Computed values

HfO2 (space group Pca21)
functional: DFT-PBEsol
remark: without LO-TO splitting
maximum zone-center phonon frequency (no LO-TO splitting): 726 1/cm
lab value: HfO2 (P21/c): highest zone-centre phonon 773 cm⁻¹ (Raman scattering)

Ag2MgSnCl6 (space group R3)
functional: DFT-PBEsol
remark: without LO-TO splitting
maximum zone-center phonon frequency (no LO-TO splitting): 247 1/cm

Zr2TiRh (space group P4/mmm)
functional: DFT-PBEsol
remark: without LO-TO splitting
maximum zone-center phonon frequency (no LO-TO splitting): 237 1/cm

K6O2S (space group P-31m), at 1.5 GPa
functional: PET-OMat-S (machine-learned potential)
remark: without LO-TO splitting
maximum zone-center phonon frequency (no LO-TO splitting): 304 1/cm

InGeSb (space group P63mc), constrained to the InSnSb lattice
functional: DFT-PBEsol
remark: without LO-TO splitting
maximum zone-center phonon frequency (no LO-TO splitting): 156 1/cm

CdZn3O4 (space group P-4m2)
functional: DFT (r2SCAN)
remark: without LO-TO splitting
maximum zone-center phonon frequency (no LO-TO splitting): 539 1/cm

MgAg2GeS4 (space group I-4)
functional: PET-MAD-S 1.6 (machine-learned potential)
remark: without LO-TO splitting
maximum zone-center phonon frequency (no LO-TO splitting): 362 1/cm

Fe2O5 (space group C2/m)
functional: DFT (r2SCAN)
remark: not the ground state; doubtful; without LO-TO splitting
maximum zone-center phonon frequency (no LO-TO splitting): 724 1/cm

SrSeF6 (space group C2/m)
functional: hybrid DFT (HSE06)
remark: without LO-TO splitting
maximum zone-center phonon frequency (no LO-TO splitting): 593 1/cm

CuZn5 (space group R32)
functional: DFT-PBEsol
remark: without LO-TO splitting
maximum zone-center phonon frequency (no LO-TO splitting): 234 1/cm

LiCd2GaS4 (space group I-42m), -3% biaxial strain in the (001) plane
functional: DFT-PBEsol
remark: without LO-TO splitting
maximum zone-center phonon frequency (no LO-TO splitting): 377 1/cm

Sc2PdCu (space group P4/mmm)
functional: DFT (r2SCAN)
remark: without LO-TO splitting
maximum zone-center phonon frequency (no LO-TO splitting): 261 1/cm

LaFClI (space group R3m), +1.5% equibiaxial strain in (0001)
functional: rVV10
remark: without LO-TO splitting
maximum zone-center phonon frequency (no LO-TO splitting): 275 1/cm

K2AcLaSe4 (space group P2/m)
functional: DFT-PBEsol
remark: without LO-TO splitting
maximum zone-center phonon frequency (no LO-TO splitting): 159 1/cm

SiTe2 (space group I-42d)
functional: DFT (r2SCAN)
remark: without LO-TO splitting
maximum zone-center phonon frequency (no LO-TO splitting): 378 1/cm

InGa5AlP7 (space group R3m), constrained to the InGa5AlAs7 lattice
functional: DFT (r2SCAN)
remark: without LO-TO splitting
maximum zone-center phonon frequency (no LO-TO splitting): 404 1/cm

CuAg (space group P-6m2)
functional: optB88-vdW
remark: without LO-TO splitting
maximum zone-center phonon frequency (no LO-TO splitting): 216 1/cm

KLiMg2As2 (space group P4mm)
functional: PET-OMAD-S (machine-learned potential)
remark: without LO-TO splitting
maximum zone-center phonon frequency (no LO-TO splitting): 316 1/cm

Ca4Bi6O13 (space group Amm2), at 20 GPa
functional: DFT (r2SCAN)
remark: without LO-TO splitting
maximum zone-center phonon frequency (no LO-TO splitting): 776 1/cm

Sr6AsN (space group C2/m), -1% uniaxial strain along [100]
functional: CHGNet 0.3.0 (machine-learned potential)
remark: without LO-TO splitting
maximum zone-center phonon frequency (no LO-TO splitting): 188 1/cm

Ti2Ge5C7 (space group R3m), +1.2% biaxial strain in the (0001) plane
functional: DFT (r2SCAN)
remark: without LO-TO splitting
maximum zone-center phonon frequency (no LO-TO splitting): 769 1/cm

B2 RuAl, -0.75% equibiaxial strain in (110)
functional: DFT-PBEsol
remark: without LO-TO splitting
maximum zone-center phonon frequency (no LO-TO splitting): 337 1/cm

Y3Ga2InN6 (space group C2/m)
functional: DFT (r2SCAN)
remark: without LO-TO splitting
maximum zone-center phonon frequency (no LO-TO splitting): 669 1/cm

Hf3RuCN3 (space group Pm-3m)
functional: hybrid DFT (HSE06)
remark: without LO-TO splitting
maximum zone-center phonon frequency (no LO-TO splitting): 630 1/cm